- SrY2Si2S8 in #9: DFT (r2SCAN) bulk over shear modulus 3.10, longitudinal sound speed 4.49 km/s, transverse sound speed 2.13 km/s, mean sound speed 2.40 km/s, Debye temperature 251 K, minimum lattice thermal conductivity 0.60 W/(m K)
- K2Cu(CO3)2 in #43: DFT (r2SCAN) bulk over shear modulus 2.55, longitudinal sound speed 4.57 km/s, transverse sound speed 2.32 km/s, mean sound speed 2.60 km/s, Debye temperature 321 K, minimum lattice thermal conductivity 0.88 W/(m K)
- lanthanum scandium telluride (LaScTe2) in #160: r²SCAN+rVV10 (remark: metallic, and in good metals electrons carry most of the heat) bulk over shear modulus 1.85, longitudinal sound speed 4.17 km/s, transverse sound speed 2.34 km/s, mean sound speed 2.60 km/s, Debye temperature 251 K, minimum lattice thermal conductivity 0.52 W/(m K)
- doubly ordered perovskite NaHoNiWO6: r²SCAN+U bulk over shear modulus 2.09, longitudinal sound speed 5.67 km/s, transverse sound speed 3.07 km/s, mean sound speed 3.42 km/s, Debye temperature 455 K, minimum lattice thermal conductivity 1.3 W/(m K)
- LaSbO2Se in Cmcm: DFT (r2SCAN) bulk over shear modulus 1.74, longitudinal sound speed 4.77 km/s, transverse sound speed 2.72 km/s, mean sound speed 3.02 km/s, Debye temperature 341 K, minimum lattice thermal conductivity 0.81 W/(m K)
- manganese copper phosphide (MnCuP) in #62: DFT (r2SCAN) bulk over shear modulus 2.17, longitudinal sound speed 5.16 km/s, transverse sound speed 2.76 km/s, mean sound speed 3.08 km/s, Debye temperature 386 K, minimum lattice thermal conductivity 1.0 W/(m K)
- Ti-Ta-Al compound Ti5TaAl2 in #55: DFT (r2SCAN) (remark: metallic, and in good metals electrons carry most of the heat) bulk over shear modulus 1.84, longitudinal sound speed 5.95 km/s, transverse sound speed 3.34 km/s, mean sound speed 3.72 km/s, Debye temperature 434 K, minimum lattice thermal conductivity 1.1 W/(m K)
- TiPt12Sn3 in P4/mmm: DFT (r2SCAN) (remark: metallic, and in good metals electrons carry most of the heat) bulk over shear modulus 3.21, longitudinal sound speed 4.26 km/s, transverse sound speed 2.00 km/s, mean sound speed 2.25 km/s, Debye temperature 266 K, minimum lattice thermal conductivity 0.72 W/(m K)
- calcium magnesium gallium nitride (CaMg2Ga2N4) in #8: DFT (r2SCAN) bulk over shear modulus 1.86, longitudinal sound speed 7.28 km/s, transverse sound speed 4.07 km/s, mean sound speed 4.53 km/s, Debye temperature 581 K, minimum lattice thermal conductivity 1.6 W/(m K)
- cubic PbTiO3: DFT (r2SCAN) bulk over shear modulus 1.87, longitudinal sound speed 6.33 km/s, transverse sound speed 3.54 km/s, mean sound speed 3.94 km/s, Debye temperature 509 K, minimum lattice thermal conductivity 1.4 W/(m K) [experimental value: PbTiO3 (P4mm): Debye temperature = 337 K (polycrystal, calorimetric, specific heat)]
- TiCoIr2 in P4/mmm: DFT (r2SCAN) (remark: metallic, and in good metals electrons carry most of the heat) bulk over shear modulus 2.06, longitudinal sound speed 5.28 km/s, transverse sound speed 2.87 km/s, mean sound speed 3.20 km/s, Debye temperature 400 K, minimum lattice thermal conductivity 1.1 W/(m K)
- Ca-Mg-In compound Ca2Mg12In7 in #147: DFT (r2SCAN) (remark: metallic, and in good metals electrons carry most of the heat) bulk over shear modulus 1.92, longitudinal sound speed 4.27 km/s, transverse sound speed 2.37 km/s, mean sound speed 2.64 km/s, Debye temperature 272 K, minimum lattice thermal conductivity 0.60 W/(m K)